Calculated properties

Q: What does r2SCAN+U give for GaV<sub>3</sub>O<sub>9</sub> (C2/m, #12)?
A: The high-frequency dielectric constant is 5.34, the wavenumber of the lowest optical phonon at the Γ point is 68 cm-1, the highest zone-centre vibrational frequency including the LO shift is 1073 cm-1, the lowest polar phonon frequency is 68 cm-1 and the Δn(0) is 2.13.

Task: estimate the r2SCAN result for PbLu<sub>2</sub>Se<sub>4</sub> (Pnma, #62).
Answer: high-frequency dielectric constant 8.24, wavenumber of the lowest optical phonon at the Γ point 18 cm-1 and highest zone-centre vibrational frequency including the LO shift 220 cm-1

Q: What does r2SCAN give for β-magnesium molybdate?
A: The high-frequency dielectric constant is 3.17, the wavenumber of the lowest optical phonon at the Γ point is 41 cm-1, the highest zone-centre vibrational frequency including the LO shift is 1025 cm-1 and the mean infrared-active phonon frequency is 319 cm-1.

Q: What does r2SCANh give for Cu2CdSiS4 (I-42m)?
A: The high-frequency dielectric constant is 6.20, the wavenumber of the lowest optical phonon at the Γ point is 62 cm-1 and the highest zone-centre vibrational frequency including the LO shift is 546 cm-1.

Q: What does HSE06, on the structure from r2SCAN+U give for Sr<sub>2</sub>V<sub>3</sub>O<sub>9</sub> (Cc, #9)?
A: The high-frequency dielectric constant is 3.86.

Q: What does PBEsol+U, on the structure from r2SCAN+U give for Li<sub>4</sub>FeSbO<sub>6</sub> (C2, #5)?
A: The high-frequency dielectric constant is 4.14.

Task: estimate the r2SCAN result for Bi<sub>2</sub>TeS<sub>2</sub> (R3m, #160).
Answer: high-frequency dielectric constant 14.99

Task: estimate the HSE06 result for lithium disilicate (Li<sub>2</sub>Si<sub>2</sub>O<sub>5</sub>) (Ccc2, #37).
Answer: high-frequency dielectric constant 2.36, wavenumber of the lowest optical phonon at the Γ point 135 cm-1 and highest zone-centre vibrational frequency including the LO shift 1271 cm-1

Q: What does r2SCAN give for Ca<sub>3</sub>Ta<sub>2</sub>O<sub>8</sub> (I4<sub>1</sub>/a, #88)?
A: The high-frequency dielectric constant is 3.88, the wavenumber of the lowest optical phonon at the Γ point is 77 cm-1 and the highest zone-centre vibrational frequency including the LO shift is 840 cm-1.

Task: estimate the HSE06, on the structure from r2SCAN+U result for Mn4Ta2O9 (P-3c1).
Answer: high-frequency dielectric constant 4.28

Task: estimate the r2SCANh result for YAl3N4 (Cm).
Answer: high-frequency dielectric constant 4.81, wavenumber of the lowest optical phonon at the Γ point 147 cm-1 and highest zone-centre vibrational frequency including the LO shift 852 cm-1

Q: What does r2SCANh give for ZnAlON (Pca2<sub>1</sub>, #29)?
A: The high-frequency dielectric constant is 3.93, the wavenumber of the lowest optical phonon at the Γ point is 129 cm-1 and the highest zone-centre vibrational frequency including the LO shift is 860 cm-1.

As measured, LaAlO3 (R-3c) has an electronic permittivity of 4.51 (perovskite, single crystal, FTIR reflectivity with factorized TO-LO fit).
Q: What does HSE06 give for rhombohedral perovskite LAO?
A: The high-frequency dielectric constant is 4.17, the wavenumber of the lowest optical phonon at the Γ point is 43 cm-1 and the highest zone-centre vibrational frequency including the LO shift is 771 cm-1.

Q: What does r2SCANh give for La2O2(SO4) (C2/c)?
A: The high-frequency dielectric constant is 3.45, the wavenumber of the lowest optical phonon at the Γ point is 86 cm-1 and the highest zone-centre vibrational frequency including the LO shift is 1230 cm-1.

Q: What does r2SCAN0 give for pyrite-type magnesium ditelluride (Pa-3, #205)?
A: The high-frequency dielectric constant is 7.39, the wavenumber of the lowest optical phonon at the Γ point is 65 cm-1 and the highest zone-centre vibrational frequency including the LO shift is 257 cm-1.

Task: estimate the r2SCANh result for CdZnTe2 (I-42d).
Answer: high-frequency dielectric constant 7.25, wavenumber of the lowest optical phonon at the Γ point 44 cm-1 and highest zone-centre vibrational frequency including the LO shift 194 cm-1

Q: What does r2SCANh give for BaGa<sub>2</sub>SiS<sub>6</sub> (P1, #1)?
A: The high-frequency dielectric constant is 4.91, the wavenumber of the lowest optical phonon at the Γ point is 59 cm-1 and the highest zone-centre vibrational frequency including the LO shift is 565 cm-1.

Task: estimate the r2SCANh result for stannite Cu2CdSiTe4 (I-42m).
Answer: high-frequency dielectric constant 9.33, wavenumber of the lowest optical phonon at the Γ point 46 cm-1 and highest zone-centre vibrational frequency including the LO shift 370 cm-1

Q: What does HSE06 give for Ba<sub>2</sub>HfTiO<sub>6</sub> (P4mm, #99)?
A: The high-frequency dielectric constant is 4.43, the wavenumber of the lowest optical phonon at the Γ point is 90 cm-1 and the highest zone-centre vibrational frequency including the LO shift is 776 cm-1.

Q: What does r2SCANh give for Bi<sub>2</sub>(SeO<sub>3</sub>)<sub>2</sub>(SeO<sub>4</sub>) (C2/c, #15)?
A: The high-frequency dielectric constant is 3.82, the wavenumber of the lowest optical phonon at the Γ point is 46 cm-1 and the highest zone-centre vibrational frequency including the LO shift is 941 cm-1.

Task: estimate the r2SCAN result for ZrSn<sub>2</sub>O<sub>6</sub> (P4<sub>2</sub>/mnm, #136).
Answer: high-frequency dielectric constant 4.25, wavenumber of the lowest optical phonon at the Γ point 94 cm-1, highest zone-centre vibrational frequency including the LO shift 763 cm-1 and mean infrared-active phonon frequency 258 cm-1

Q: What does r2SCAN give for pyrochlore cadmium pyroniobate?
A: The high-frequency dielectric constant is 5.84, the wavenumber of the lowest optical phonon at the Γ point is -104 cm-1 and the highest zone-centre vibrational frequency including the LO shift is 889 cm-1.

Task: estimate the r2SCAN result for stannite Cu<sub>2</sub>ZnSiTe<sub>4</sub> (I-42m, #121).
Answer: high-frequency dielectric constant 11.20, wavenumber of the lowest optical phonon at the Γ point 57 cm-1, highest zone-centre vibrational frequency including the LO shift 353 cm-1 and inverse effective dielectric constant (1/ε<sub>∞</sub> − 1/ε_0) 0.0116

Task: estimate the HSE06, on the structure from r2SCAN result for Gd<sub>6</sub>WO<sub>12</sub> (R-3, #148).
Answer: high-frequency dielectric constant 4.14